DFT results

Formula  Space group  Case  Functional  Result  expt.
Sn3Si3C4Ge2  P3m1  at 20 GPa  PBE  lattice constant a 3.179 Å; lattice constant c 19.66 Å; density 6.117 g/cm³; mean distance to the nearest neighbour 2.061 Å; shortest distance from Sn to its first shell of neighbours 2.042 Å; longest distance from Sn to its first shell of neighbours 3.179 Å  -
Zn₅STe₄  R3m  -  PBE  formation energy -0.5 eV per atom  -
AlGaInP₃  P3m1  sheared by +1.2% between the [1-100] and [0001] axes  PBE  hole mass (harmonic mean over directions) 0.243 m_e; energy relative to the unstrained cell 0.370 meV/atom; shear stress 0.438 GPa  -
IrRuSr₄O₈  C2/m  (010) plane strained biaxially by -2%  PBEsol  lattice constant a 12.95 Å; lattice constant b 3.947 Å; lattice constant c 7.592 Å; density 6.910 g/cm³; mean distance to the nearest neighbour 2.074 Å; shortest distance from Ru to its first shell of neighbours 1.886 Å  -
Zr₅Hf₃Si₈  Pm  -  WC  theoretical band gap 0.0 eV  -
diamond cubic Si  Fd-3m  -  HSE06  theoretical smallest direct gap 3.341 eV  smallest direct gap 3.4 eV (300 K)
Hf₂N₂S  Immm  -  HSE06@PBE  theoretical smallest direct gap 3.296 eV  -
body-centered cubic Ta  -  -  PBE+rVV10L  bulk modulus 201 GPa  bulk modulus 191.6 GPa (single crystal, resonant ultrasound spectroscopy)
Sc4Al3N7  Cm  -  PBEsol  electron effective mass 0.34 electron masses  -
hexagonal La₂O₃  -  -  PBE  volume 17 Å³ per atom  La2O3 (Ia-3): volume 18.62 Å³/atom (diffraction)
MoTiK₂O₆  P4/mmm  under 10 GPa  r2SCAN  density of states within about 0.2 eV of the Fermi level 0.090 states/eV per atom  -
MgHgZnTe3  P3m1  -4.5% biaxial strain in the (0001) plane  PBE+D3  energy relative to the unstrained cell 29.87 meV/atom; mean in-plane stress, positive in tension -3.479 GPa  -